Calculated properties

- ScCu₂ [I4/mmm], external pressure of 10 GPa: DFT (PBEsol) change in volume -7.161 %
- Rb₂TlSbCl₆ [Fm3̄m]: DFT (PBE) volume 37 Å³/atom
- SrVO₂Se [P4/mmm]: revPBE density of states within about 0.2 eV of the Fermi level 0.454 states/eV per atom
- IrPd₂NiGe₂ [P4̄m2], -0.8% strain applied along the [001] axis: DFT (PBE) density of states within about 0.2 eV of the Fermi level 0.386 states/eV per atom, energy relative to the unstrained cell 0.616 meV/atom, uniaxial stress, positive in tension -1.522 GPa
- In3Al3AsSb5 [Pm]: PET-OMAD-S (machine-learned potential) volume 31 Å³/atom
- PdSeO₃, nanosheet: WC hole mass (harmonic mean over directions) 2.268 m_e
- SiC [Cm]: PET-OMAD-S (machine-learned potential) (remark: doubtful: it relaxed to a cell whose proportions differ from the given one's by over 8%) formation energy 0.6 eV/atom [experimental value: SiC (β, cubic, F-43m): formation enthalpy = -65.3 kJ/mol (298 K)]
- CuGaCl₄ [Cmmm], external pressure of 6 GPa: HSE06 hybrid DFT theoretical smallest direct gap 1.873 eV
- Ge3Sb2S3Te3 [Cm], +1.5% biaxial strain in the (100) plane: DFT (PBEsol) theoretical smallest direct gap 0.370 eV
- W2SSe3 [P-3m1], P-3m1 order with 5% unlike pairs: HSE06 hybrid DFT theoretical band gap 1.2 eV
- MnGe3Se3Te [P4/mmm]: DFT (PBE) (remark: not the ground state; doubtful) density of states within about 0.2 eV of the Fermi level 0.067 states/eV per atom, spin polarisation near the Fermi level -0.59 %
- LaRhSi3 [I4mm], on the lattice of LaRhGe3: DFT (PBEsol) density of states within about 0.2 eV of the Fermi level 0.367 states/eV per atom, Drude plasma energy (mean over directions) 3.866 eV, Drude plasma energy (in the basal plane) 3.950 eV, Drude plasma energy (along c) 3.692 eV, resistivity times mean free path, ρλ (mean over directions) 18.59 10⁻¹⁶ Ω m², resistivity times mean free path, ρλ (in the basal plane) 18.26 10⁻¹⁶ Ω m²
- Fe5CoB6 [Amm2], +1.2% biaxial strain in the (100) plane: DFT (PBE) longest distance from Fe to its first shell of neighbours 2.176 Å, strain normal to the (100) plane -1.171 %
- LuGaO₃ [R3c]: DFT-LDA density 8.962 g/cm³, mean distance to the nearest neighbour 1.974 Å, lattice constant a 5.295 Å, lattice constant c 13.40 Å, mean distance from the Lu site to its 6 nearest neighbours 2.225 Å [experimental value: LuGaO3 (phase not stated): density = 8.8 g/cm³]
- Nb₃Mo₂CN₄ [Amm2], ε_biax = +1.5% in the (001) plane, all other strains zero: DFT (PBE) density of states within about 0.2 eV of the Fermi level 0.224 states/eV per atom, energy relative to the unstrained cell 11.81 meV/atom, mean in-plane stress, positive in tension 11.74 GPa
- La₅YO₉ [R3], +1.2% (0001) biaxial strain: DFT (PBE) electron effective mass 1.31 m_e
- ordered Mg₀.₅Zn₀.₅WO₄ [P2]: DFT (PBEsol) lattice constant a 4.683 Å, lattice constant b 5.698 Å, lattice constant c 4.922 Å, density 7.401 g/cm³, mean distance to the nearest neighbour 1.879 Å, β of the conventional cell 90.47 °
- L12 LaTl₃: DFT (PBE) Drude plasma energy (mean over directions) 5.391 eV, resistivity times mean free path, ρλ (mean over directions) 13.34 10⁻¹⁶ Ω m²
- InSbSe3, sheet: optB86b-vdW theoretical smallest direct gap 1.234 eV
- Mn3Pt [P63/mmc], +4.5% uniaxial strain along [1-100], other dimensions held: DFT (PBE) (remark: doubtful: it includes the strain energy of another functional's geometry) energy relative to the unstrained cell -17.87 meV/atom
- VPtSSe3 [P3m1], +4.5% shear strain between [1-100] and [0001]: HSE06 hybrid DFT largest spin moment on one atom 1.630 μB
- hexagonal CrSi₂: HSEsol theoretical smallest direct gap 1.559 eV [experimental value: smallest direct gap = 0.67 eV (optical absorption)]
- rock-salt AgI: GFN1-xTB (tight binding) (remark: without LO-TO splitting) highest zone-center phonon 52 cm-1 [experimental value: AgI (P63mc): highest zone-centre phonon = 112 cm⁻¹ (nanostructure, Raman scattering)]
- AgCuAl [P3m1]: PET-OMat-S (machine-learned potential) formation energy 0.0 eV/atom